Simulation summary

Q: What does hybrid DFT (HSE06) give for Cs3KAu2Bi2 [Pm]?
A: The atomic volume is 43.1 Å³/atom.

Task: estimate the hybrid DFT (HSE06) result for triclinic NaGaGeSe3S [P1, no. 1].
Answer: atomic volume 27.4 Å³/atom

Task: estimate the rVV10 result for monoclinic AsTe2 [C2/m, no. 12].
Answer: atomic volume 32.5 Å³/atom

Experiment gives BiSbO4 (C2/c) a volume of 12.86 Å³/atom (293 K, diffraction).
Q: What does MACE-MPA-0+D3(BJ) (machine-learned potential) give for orthorhombic bismuth antimonate [Cmc21, no. 36]?
A: The atomic volume is 13.4 Å³/atom.

In experiments on CuGaI4 (I-4) at ambient pressure, the volume is 35.91 Å³/atom (diffraction).
Q: What does DFT (r2SCAN) give for tetragonal CuGaI4 [I-4, no. 82] (at 1.5 GPa)?
A: The atomic volume is 33.9 Å³/atom.

Task: estimate the DFT-LDA result for tetragonal ZnTiGa2 [P4/mmm, no. 123].
Answer: atomic volume 14.1 Å³/atom

Task: estimate the LAK result for tetragonal Ti2ZnGe [I4/mmm, no. 139].
Answer: atomic volume 15.7 Å³/atom

Q: What does HISS+SOC give for orthorhombic Pb2HfTiO6 [Imm2, no. 44] (at 4 GPa)?
A: The atomic volume is 13.5 Å³/atom.

Q: What does optPBE-vdW give for monoclinic In3GaN2SbP [Cm, no. 8]?
A: The atomic volume is 21.7 Å³/atom.

Task: estimate the HISS result for arsenopyrite-type iridium pernitride (-1.2% biaxial strain in the (010) plane).
Answer: atomic volume 8.7 Å³/atom

Q: What does rSCAN give for trigonal K3H2Br [P-3m1, no. 164]?
A: The atomic volume is 27.2 Å³/atom.

Q: What does DFT-LDA give for ReNCl4 [I4] (at 6 GPa)?
A: The atomic volume is 17.7 Å³/atom.

Q: What does optB88-vdW give for rhombohedral In4GaAs3Sb2 [R3m, no. 160]?
A: The atomic volume is 31.7 Å³/atom.

Q: What does DFT (r2SCAN) give for orthorhombic V5Ge [Cmmm, no. 65]?
A: The atomic volume is 13.3 Å³/atom.

Task: estimate the PET-MAD-S 1.6 (machine-learned potential) result for monoclinic Sc2Ti4C3 [C2/m, no. 12].
Answer: atomic volume 14.6 Å³/atom

Task: estimate the DFT-LDA result for rhombohedral CaAgSeBr [R-3m, no. 166].
Answer: atomic volume 24.5 Å³/atom

Q: What does optB88-vdW give for orthorhombic YAgTeSe [Cmm2, no. 35]?
A: The atomic volume is 27.2 Å³/atom.

Task: estimate the hybrid DFT (HSE06) result for tetragonal Sc3CoPd2 [P4/mmm, no. 123].
Answer: atomic volume 17.5 Å³/atom

Q: What does hybrid DFT (HSE06) give for Mg4LaAl3 [P4/mmm]?
A: The atomic volume is 24.1 Å³/atom.

Task: estimate the PET-OMAD-S (machine-learned potential) result for tetragonal Cs2MgSiS4 [I-42m, no. 121].
Answer: atomic volume 27.2 Å³/atom

Q: What does r2SCAN+SOC give for rhombohedral Cu4SiP [R-3m, no. 166]?
A: The atomic volume is 13.6 Å³/atom.

Task: estimate the hybrid DFT (HSE06) result for YPdAuAg [F222].
Answer: atomic volume 18.9 Å³/atom

When CaGe2O5 (P1) is measured, the volume is 11.28 Å³/atom (diffraction).
Task: estimate the DFT (PBEsol) result for titanite-type CaGe2O5 [C2/c, no. 15].
Answer: atomic volume 11.4 Å³/atom

Task: estimate the r2SCAN+SOC result for WRu3Al2 [P4/mmm] (+1% biaxial strain in the (100) plane).
Answer: atomic volume 14.0 Å³/atom